Calculated properties

PBEsol gives ordered Ba0.5Sr0.5NbO3 (Fm-3m, No. 225) an atomic volume of 13 A^3/atom.
PBEsol gives Fe2P2O7 (C2/m, No. 12) (uniaxial [010] strain of -0.5%) an atomic volume of 11 A^3/atom. Experiment gives unstrained Fe2P2O7 (P21/c) a volume of 10.37 Å³/atom (296 K, diffraction).
PET-MAD-S 1.6+D3(BJ) (machine-learned potential) predicts that tetragonal AgGaS2 ((100)-plane biaxial strain: +3.6%) has an atomic volume of 22 A^3/atom. In the lab, unstrained AgGaS2 (I-42d) shows a volume of 21.15 Å³/atom (diffraction).
PET-OMAD-S (machine-learned potential) predicts that Mo5Al2C2N (R-3m, No. 166) (at 5 gigapascals) has an atomic volume of 12 A^3/atom.
PBEsol gives Co4Pd5Ni (P2/m, No. 10) an atomic volume of 13 A^3/atom.
r2SCAN+SOC predicts that SrPdCuAsSb (P4/nmm, No. 129) has an atomic volume of 21 A^3/atom.
MACE-MPA-0 (machine-learned potential) predicts that Ag2In2STe3 (C2) (at 6 GPa) has an atomic volume of 28 A^3/atom.
LAK predicts that Ag2CdSiS3Te (Cm, No. 8) has an atomic volume of 26 A^3/atom.
vdW-DF2 predicts that BiBr3 (P21/c, No. 14) (uniaxial [010] strain of +1%) has an atomic volume of 37 A^3/atom. Measurements on unstrained BiBr3 (C2/m) find a volume of 36.37 Å³/atom (diffraction).
LDA predicts that CsCNS (Pbcm) has an atomic volume of 23 A^3/atom. Experimentally, CsCNS (Pnma) has a volume of 26.31 Å³/atom (diffraction).
PBEsol gives Y3IrZn2 (P4/mmm, No. 123) an atomic volume of 21 A^3/atom.
HSE06+D3 gives C2H7NS (Cc) (at 3 GPa) an atomic volume of 8 A^3/atom. In the lab, C2H7NS (Cc) at ambient pressure shows a volume of 9.54 Å³/atom (193 K, diffraction).